{"formula": "SrCdSb", "sg": "C2/m, #12", "xc": "r2SCAN+rVV10", "bulk modulus [GPa]": 40}
{"formula": "Ti3SnO8", "sg": "Immm, #71", "xc": "derived from HSE06, and from the study of self-trapping (r2SCAN, with the carrier's self-interaction removed), with any spin-orbit correction", "calculated band gap (including any spin-orbit correction) minus the self-trapped electron level depth [eV]": 2.62}
{"formula": "(131) LaTh2As3 surface", "sg": "C2/m, #12", "xc": "r2SCAN+rVV10", "specific surface energy [J m⁻²]": 1.0}
{"formula": "K2PbO2", "sg": "P-1, #2", "xc": "G0W0 from r2SCAN (with r2SCAN's spin-orbit coupling added)", "calculated lowest direct G₀W₀ quasiparticle gap including SOC [eV]": 3.51, "smallest vertical gap minus band gap by single-shot GW including spin-orbit effects [eV]": 0.00}
{"formula": "chalcopyrite ZnSnAs2", "case": "non-spin-polarized", "xc": "r2SCAN meta-GGA", "average volume per atom [Å^3/atom]": 25, "experiment": "ZnSnAs2 (I-42d): volume 25.04 Å³/atom (diffraction)"}
{"formula": "(111) Zr3SnO8 surface", "sg": "P-43m, #215", "xc": "r2SCAN meta-GGA", "remark": "with the H2O split", "H2O adsorption energy (ΔE_ads) at a cationic metal or metalloid center [eV]": -1.94}
{"formula": "MgGa2SnAs4", "sg": "I-4, #82", "xc": "r2SCAN meta-GGA", "calculated minimum direct band gap [eV]": 0.60}
{"formula": "Hf15AgGe16", "sg": "Cm, #8", "xc": "r2SCAN meta-GGA", "average volume per atom [Å^3/atom]": 18}